tetragonal WSi₂(1 1 0), outermost layer WSi₂, subsurface WSi₂
functional: r2SCAN
work function: 4.22 eV
experiment: WSi2 (I4/mmm): work function = 4.62 eV

A15 Nb₃In(1 0 0), outermost layer Nb₂In, subsurface Nb
functional: r2SCAN
work function: 4.27 eV

tetragonal SrPtAuSn₂(1 0 0) [P4/nmm, No. 129], outermost layer SrPtAuSn₂, subsurface SrPtAuSn₂
functional: r2SCAN
work function: 3.97 eV

Al [Fm-3m], (100) surface, ending in Al over Al
functional: r2SCAN
work function: 4.33 eV
experiment: work function = 4.41 eV (fcc, (100) face)

hexagonal close-packed Tl(101̄1), outermost layer Tl, subsurface Tl
functional: r2SCAN
work function: 3.67 eV
experiment: Tl (P63/mmc): work function = 3.84 eV (compiled value for the polycrystalline element)

hexagonal NbAu₂(0001) [P6/mmm, No. 191], outermost layer a half layer of Nb, subsurface 2 Au
functional: r2SCAN
work function: 4.42 eV

tetragonal LaPd₂Al₂(0 0 1) [P4/nmm, No. 129], outermost layer La, subsurface Al
functional: r2SCAN
work function: 2.18 eV

hexagonal Sr₂CuAgAs₂(0001) [P6̄m2, No. 187], outermost layer a half layer of Sr, subsurface AgAs
functional: r2SCAN
remark: The ionisation energy lies outside the usual range, so it may be wrong
work function: 1.76 eV

hexagonal La₅Ru₁₉P₁₂(213̄0) [P6̄2m, No. 189], outermost layer LaP, subsurface Ru
functional: r2SCAN
work function: 3.37 eV

B2 LiHg(1 1 1), outermost layer a half layer of Hg, subsurface Li
functional: r2SCAN
work function: 3.47 eV

orthorhombic Ba₈Pt₅(0 3 1) [Amm2, No. 38], outermost layer a half layer of Ba, subsurface Pt and Ba
functional: r2SCAN
work function: 2.30 eV

AsTeSe4 [C2/m], (201) surface, ending in half a plane of Se over As
functional: r²SCAN+rVV10
work function: 5.24 eV

Mo3S4 [P-1], (010) surface, ending in S over S, 2 Mo and S
functional: r2SCAN
work function: 5.49 eV

cubic Ta₄C₃N(2 1 0) [Pm3̄m, No. 221], outermost layer Ta₂C₂, subsurface Ta₂CN
functional: r2SCAN
work function: 3.85 eV

rhombohedral Ca₄Ag₃Sn(0001) [R3̄m, No. 166], outermost layer Ag, subsurface Ca, Ag, Ca and Ag
functional: r2SCAN
work function: 3.26 eV

Ni2MnAl [Fm-3m], (111) surface, ending in Ni over Al
functional: r2SCAN
work function: 4.25 eV

orthorhombic Cr₃C₂(0 0 1) [Cmcm, No. 63], outermost layer a half layer of CrC, subsurface Cr
functional: r2SCAN
work function: 4.36 eV

trigonal Ta₁₀Ga₆C(101̄0) [P3̄1m, No. 162], outermost layer 2 Ga, subsurface 2 Ta
functional: r2SCAN
work function: 4.78 eV

orthorhombic Th₂FeB₁₀(1 0 0) [Pbam, No. 55], outermost layer a half layer of B, subsurface B and Fe
functional: r2SCAN
work function: 4.76 eV

tetragonal La₂Ni₅C₃(1 0 0) [P4/mbm, No. 127], outermost layer Ni, subsurface La
functional: r2SCAN
work function: 3.15 eV

cubic Tb₄PtGa₁₂(1 1 0) [Im3̄m, No. 229], outermost layer a half layer of Ga, subsurface 2 Ga and Tb₂Ga₂
functional: r2SCAN
work function: 4.23 eV

La3Pd2CuIn3 [P-62m], (11-21) surface, ending in 2 Pd over 2 La
functional: r2SCAN
work function: 3.21 eV

monoclinic Pd₂RhTe₄(1 1 0) [C2/m, No. 12], outermost layer Te, subsurface Pd
functional: r2SCAN
work function: 4.90 eV

cubic Cr₃Si(1 0 0) [Pm3̄n, No. 223], outermost layer a half layer of Cr, subsurface Cr₂Si
functional: r2SCAN
work function: 4.12 eV
experiment: Cr3Si (phase not stated): work function = 3.23 eV (1400 K, thermionic emission)